{"compound": "IrU", "space_group": "P21/c, no. 14", "system": "+3% uniaxial deformation along [010]", "method": "PBEsol+SOC", "remark": "doubtful", "net spin moment [μ_B/atom]": 0.4, "experiment": "unstrained IrU (P21/c): saturation moment per atom 0.25 μB (2 K, magnetisation along the easy axis)"}
{"compound": "Mn8Pt", "space_group": "I4/mmm, no. 139", "method": "LDA", "density of states N(E) averaged over approximately EF ± 0.2 eV [states/eV per atom]": 1.277}
{"compound": "Li3PSe4", "space_group": "Pmn21", "system": "-0.8% biaxial strain in the (010) plane", "method": "r²SCAN+D3(BJ)", "computed band-gap energy [eV]": 2.3}
{"compound": "WCu5", "space_group": "Amm2", "system": "-1.5% biaxial strain in the (100) plane", "method": "PBEsol", "computed band-gap energy [eV]": 0.0}
{"compound": "MnFe6Al5", "space_group": "Cmmm", "system": "-3% biaxial strain in the (001) plane", "method": "PBEsol", "average volume per atom [Å^3/atom]": 11}
{"compound": "antiperovskite Ba3SnO", "space_group": "Pm-3m", "system": "+1.2% biaxial strain in the (110) plane", "method": "LDA", "average volume per atom [Å^3/atom]": 31, "experiment": "unstrained Ba3SnO (Pm-3m): volume 32.34 Å³/atom (diffraction)"}
{"compound": "Pd2Ge3", "space_group": "P63/mmc", "method": "PET-OMAD-S (machine-learned potential)", "elastic tensor component C44 [GPa]": 31.83, "ν (Hill average)": 0.419, "longitudinal acoustic velocity (polycrystalline average) [km/s]": 4.162, "polycrystalline shear wave velocity [km/s]": 1.550, "θD from the mean sound velocity [K]": 202.9}
{"compound": "Ca2Ir2Al", "space_group": "Immm", "method": "MACE-MPA-0 (machine-learned potential)", "average volume per atom [Å^3/atom]": 21}
{"compound": "Al2Ni3PdTa2", "space_group": "P3m1, no. 156", "method": "r²SCAN+rVV10", "remark": "doubtful: the average over energy may be far from the value at the Fermi level itself, and can even change the other way", "density of states N(E) averaged over approximately EF ± 0.2 eV [states/eV per atom]": 0.501}
{"compound": "CrF6Sr", "space_group": "R-3m, no. 166", "method": "PBEsol+DMFT", "maximum dynamically screened moment of a d shell in the paramagnetic state [μB]": 1.957, "max. d-shell μ_inst [μB]": 2.197}
{"compound": "Al7Cu2Nb2Ta", "space_group": "Cm, no. 8", "method": "SCAN", "computed band-gap energy [eV]": 0.0}
{"compound": "FeMnNi3", "space_group": "Imm2, no. 44", "method": "HSE06", "density of states N(E) averaged over approximately EF ± 0.2 eV [states/eV per atom]": 0.311, "spin polarization ratio near the Fermi energy [%]": -32.22, "max. atomic spin moment ms [μB]": 3.813}